How well do first-principles methods describe Sc(HPO4)(H2PO4)·H2O (P21/c)?

Volume. Calculations give 10.37 Å³/atom with DFT-r2SCAN. Measurements give 10.12 Å³/atom (173 K, diffraction).